First-principles data

Li4AlTaO6 (Amm2) (+1.5% biaxial strain in the (100) plane) was studied in PBEsol, where its cell volume per atom equals 10.8 A^3/atom. Within PBE+D3(BJ), W3MoS8 (Imm2) (-2% uniaxial strain along [100]) is found to have a cell volume per atom of 17.1 A^3/atom. Within PET-OMat-S (machine-learned potential), TiSiC2 (P6_3mc) is found to have a cell volume per atom of 11.9 A^3/atom. TaVO5 (P2/m) (at 5 GPa) was studied in PET-OMat-S (machine-learned potential), where its cell volume per atom equals 12.4 A^3/atom. Measurements on TaVO5 (Pnma) at ambient pressure find a volume of 16.19 Å³/atom (diffraction). Within PBE, ReFePdNi5 (P4/mmm) is found to have a cell volume per atom of 12.1 A^3/atom. Sc2ZnSiO6 (P-6m2) was studied in PBEsol, where its cell volume per atom equals 10.9 A^3/atom. Al3GaN4 (Pm) was studied in rev-vdW-DF2, where its cell volume per atom equals 10.9 A^3/atom. Within SevenNet-0 (machine-learned potential), Hf5AlSiC3 (R3m) (-1% biaxial strain in the (0001) plane) is found to have a cell volume per atom of 15.4 A^3/atom. Within PBE+D3, Li2SrGeS4 (I-42m) is found to have a cell volume per atom of 21.0 A^3/atom. As measured, it has a volume of 20.73 Å³/atom (293 K, diffraction). Within SCAN, KLuZr2O6 (Pmm2) is found to have a cell volume per atom of 14.6 A^3/atom. Within r²SCAN, CaVAsO6 (Cm) (-1% biaxial strain in the (001) plane) is found to have a cell volume per atom of 14.1 A^3/atom. SrCaF4 (R-3m) (+3% biaxial strain in the (0001) plane) was studied in PET-OMAD-S (machine-learned potential), where its cell volume per atom equals 15.1 A^3/atom. beta-trimagnesium diarsenide was studied in LDA, where its cell volume per atom equals 20.6 A^3/atom. When Mg3As2 (Pn-3m) is measured, the volume is 22.70 Å³/atom (diffraction). Within PET-MAD-S 1.6 (machine-learned potential), ZrSnHf2Si4O16 (Immm) (-1.2% biaxial strain in the (001) plane) is found to have a cell volume per atom of 9.9 A^3/atom. Within LDA, GeSi5N8 (I-4) is found to have a cell volume per atom of 9.7 A^3/atom. GeSb2Se4 (I-4m2) was studied in PW91, where its cell volume per atom equals 27.3 A^3/atom. Within r²SCAN, InGaSeTe (Ima2) (-0.75% biaxial strain in the (001) plane) is found to have a cell volume per atom of 28.3 A^3/atom. Within PBEsol, anhydrite (anhydrous calcium sulfate) (-0.8% uniaxial strain along [100]) is found to have a cell volume per atom of 12.5 A^3/atom. As measured, unstrained CaSO4 (Cmcm) has a volume of 12.76 Å³/atom (diffraction). In6P5As (C222) was studied in PET-OMAD-S (machine-learned potential), where its cell volume per atom equals 25.9 A^3/atom. Ti2VCN2 (C2) (C2 order) was studied in PBEsol, where its cell volume per atom equals 9.2 A^3/atom. Cs2Pb2Cl3Br3 (P-4m2) (-1% biaxial strain in the (001) plane) was studied in PET-MAD-S 1.6 (machine-learned potential), where its cell volume per atom equals 38.6 A^3/atom. Within SCAN, TaNbCN (Pmm2) is found to have a cell volume per atom of 11.2 A^3/atom. Within r²SCAN, MgZn (Pmma) is found to have a cell volume per atom of 17.3 A^3/atom. Within PBE, MgZnTe2 (P3m1) is found to have a cell volume per atom of 32.0 A^3/atom.